DFT results

Task: estimate the PET-MAD-S 1.6 (machine-learned potential) result for Ag$_4$Cu$_3$In$_3$ [Amm2, No. 38] (under 10 GPa pressure).
Answer: atomic volume 16 Å³ per atom

Task: estimate the PET-MAD-S 1.6 (machine-learned potential) result for GaAlNAs [P3m1, No. 156] (ε$_{biax}$ = -0.8% in the (0001) plane).
Answer: atomic volume 16 Å³ per atom

Q: What does GGA-PBEsol give for Cd$_7$Al [P4/mmm, No. 123]?
A: The atomic volume is 21 Å³ per atom.

Q: What does LDA give for L10 PdZn [P4/mmm, No. 123]?
A: The atomic volume is 13 Å³ per atom.
In experiments on it, the volume is 14.06 Å³/atom (diffraction).

Q: What does GGA-PBEsol give for CaSc$_2$Sn$_2$ [P4mm, No. 99] (under 4 GPa pressure)?
A: The atomic volume is 30 Å³ per atom.

Task: estimate the LDA result for zincblende cadmium(II) oxide.
Answer: atomic volume 16 Å³ per atom
In the lab, CdO (Fm-3m) shows a volume of 12.94 Å³/atom (diffraction).

Q: What does PET-MAD-S 1.6 (machine-learned potential) give for ZrTi$_3$V$_2$N$_6$ [Pmm2, No. 25] (ε$_{biax}$ = +1.6% in the (001) plane)?
A: The atomic volume is 10 Å³ per atom.

Q: What does GGA-PBE give for Ba$_2$SrO$_3$ [P$\bar{3}$m1, No. 164] (under 1 GPa pressure)?
A: The atomic volume is 20 Å³ per atom.